Task: estimate the DFT (PBEsol) result for trigonal Ti3Nb3Al2C4 in P-3m1.
Answer: density of states within about 0.4 eV of the Fermi level 0.309 states/eV per atom

Task: estimate the DFT (PBEsol) result for a neutral H interstitial in MoSi2-type FeAl2 in I4/mmm (27-atom cell).
Answer: net spin moment of the cell 0.999 μB and largest spin moment on one atom 0.162 μB

Q: What does SevenNet-l3i5 (machine-learned potential) give for orthorhombic tridymite (SiO2) in C2221?
A: The volume is 16 Å³ per atom.
Experiment gives it a volume of 15.08 Å³/atom (diffraction).

Q: What does hybrid DFT (HSE06) give for the (11-20) surface of wurtzite MgO in P63mc (9.9 Å film)?
A: The calculated band gap is 4.6 eV.
Experimentally, bulk MgO (magnesia, Fm-3m) has a band gap of 7.8 eV.

Q: What does DFT (PBE) give for cubic PtGa in P213?
A: The density of states within about 0.2 eV of the Fermi level is 0.212 states/eV per atom.

Task: estimate the DFT (PBEsol) result for the (110) surface of Ti2HgSn in Pmmm (4.8 Å film).
Answer: density of states within about 0.2 eV of the Fermi level 1.289 states/eV per atom

Q: What does DFT (PBE) give for the (110) surface of tetragonal Nb5CN4 in I4/m (film thickness 4.9 Å)?
A: The density of states within about 0.2 eV of the Fermi level is 0.486 states/eV per atom.

Task: estimate the DFT-LDA result for monoclinic MgZnSiO4 in C2/m (remark: doubtful: it includes the strain energy of another functional's geometry).
Answer: formation energy -2.6 eV per atom

Task: estimate the DFT (PBEsol) result for a neutral Ge vacancy in GeSi2C2Sn in P3m1 (24-atom cell, from the pure elements) (remark: doubtful).
Answer: formation energy 0.8 eV

Q: What does DFT (PBE) give for a neutral oxygen-site vacancy (V_O) in monoclinic TiSiN2O in Cc (supercell of 30 atoms)?
A: The mean outward shift of the defect site's first shell of neighbours is -0.211 Å and the largest shift of a host atom is 0.287 Å.

Task: estimate the PET-OMat-S (machine-learned potential) result for cubic SrPbNiWO6 in F-43m.
Answer: volume 13 Å³ per atom

Q: What does DFT (PBE) give for the (010) surface of orthorhombic MgZn2O3 in Imm2 (film thickness 19.6 Å)?
A: The ionization energy is 6.1 eV.